Simulation summary

rock-salt magnesium oxide, +2% uniaxial strain along [001], other dimensions held by G0W0+BSE -> refractive index at 589 nm with excitons 1.757; vs lab value: unstrained MgO (fcc, Fm-3m): refractive index = 1.736 (at 589 nm)
Mg2SiO4 (P-3m1), +2.4% uniaxial strain along [11-20] by HSE06+BSE -> refractive index at 589 nm with excitons 1.751; vs lab value: unstrained Mg2SiO4 (forsterite): refractive index = 1.67 (at 589 nm, single value for birefringent crystal)
zinc-blende ZnS by HSE06+BSE -> refractive index at 589 nm with excitons 2.648; vs lab value: refractive index = 2.25 (zincblende, at 10600 nm)
K3RbBr4 (Cmmm, no. 65), on the lattice of K3RbCl4 by HSE06+BSE -> refractive index at 589 nm with excitons 1.852
C (Fd-3m), +1.2% uniaxial strain along [111] by HSE06+BSE -> refractive index at 589 nm with excitons 2.523; vs lab value: unstrained C (diamond, Fd-3m): refractive index = 2.417 (white light)
InAl3N4 (Pm), -1% biaxial strain in the (010) plane by HSE06+BSE -> refractive index at 589 nm with excitons 2.318
Y2GaAlN4 (P3m1, no. 156) by HSE06+BSE -> refractive index at 589 nm with excitons 2.667
wurtzite silicon carbide, +4.5% shear strain between [1-100] and [0001] by HSE06+BSE -> refractive index at 589 nm with excitons 2.701; vs lab value: unstrained SiC (2H, P63mc): refractive index = 2.6686 (at 500 nm)
AlBN2 (Pmn21), at 16 GPa by HSE06+BSE -> refractive index at 589 nm with excitons 2.204
sinoite (disilicon dinitride oxide), -1.6% biaxial strain in the (100) plane by G0W0+BSE -> refractive index at 589 nm with excitons 1.856; vs lab value: unstrained Si2N2O (sinoite, Cmc21): refractive index = 1.85 (at 589 nm, greatest principal value)
Li2SiS3 (Cc) by HSE06+BSE -> refractive index at 589 nm with excitons 2.326
Ba2GeSiN4 (I-4, no. 82) by HSE06+BSE -> refractive index at 589 nm with excitons 2.507
GaAl2BN4 (I-4, no. 82), -3% biaxial strain in the (001) plane, other dimensions held by HSE06+BSE -> refractive index at 589 nm with excitons 2.256
CsPN2 (Fd-3m, no. 227) by HSE06+BSE -> refractive index at 589 nm with excitons 2.242
B2NP (I-42d), -3.6% biaxial strain in the (001) plane, other dimensions held by HSE06+BSE -> refractive index at 589 nm with excitons 2.755
InNH2 (P3m1, no. 156) by HSE06+BSE -> refractive index at 589 nm with excitons 2.259
Mg2SeTe (I-42d, no. 122), +2.4% biaxial strain in the (001) plane, other dimensions held by HSE06+BSE -> refractive index at 589 nm with excitons 2.615
Ba2LaTaO6 (C2/m, no. 12), -3% biaxial strain in the (001) plane, other dimensions held by G0W0+BSE -> refractive index at 589 nm with excitons 2.158
Al2ZnGeO6 (R3), on the lattice of Sc2ZnGeO6 by HSE06+BSE -> refractive index at 589 nm with excitons 1.990
ZrSn2SiO8 (Cmm2) by HSE06+BSE -> refractive index at 589 nm with excitons 2.034
SnGeO4 (Pnc2, no. 30) by HSE06+BSE -> refractive index at 589 nm with excitons 2.046
B1 magnesium selenide, -3% biaxial strain in the (001) plane by G0W0+BSE -> refractive index at 589 nm with excitons 2.735; vs lab value: unstrained MgSe (rock salt, Fm-3m): refractive index = 2.44 (at 589 nm)
Mg2Zn3O5 (I4/mmm, no. 139) by HSE06+BSE -> refractive index at 589 nm with excitons 2.020
SrCa2O3 (P-3m1, no. 164), at 2 GPa by HSE06+BSE -> refractive index at 589 nm with excitons 2.027
Sc2InAl3N6 (P3m1) by HSE06+BSE -> refractive index at 589 nm with excitons 2.706
CsPb2F5 (I4/mmm, no. 139), +1.6% uniaxial strain along [100] by HSE06+BSE -> refractive index at 589 nm with excitons 2.018
BeZnS2 (R3m, no. 160), +1.6% biaxial strain in the (0001) plane by HSE06+BSE -> refractive index at 589 nm with excitons 2.517
B1 silver chloride, +1.6% uniaxial strain along [111] by HSE06+BSE (remark: doubtful: the pseudopotential, basis or grid may have caused an error) -> refractive index at 589 nm with excitons 2.418; vs lab value: unstrained AgCl (Fm-3m): refractive index = 2.071 (at 589.3 nm)
Pb2ZnO2Br2 (C2/m, no. 12) by HSE06+BSE -> refractive index at 589 nm with excitons 2.586
CaMg2Se3 (Immm, no. 71) by HSE06+BSE -> refractive index at 589 nm with excitons 2.750
GaAl3N4 (P-4m2, no. 115), +1% biaxial strain in the (100) plane by G0W0+BSE -> refractive index at 589 nm with excitons 2.251
orthorhombic lanthanum yttrium oxide (Pnma, no. 62), -1.2% biaxial strain in the (001) plane by G0W0+BSE -> refractive index at 589 nm with excitons 2.015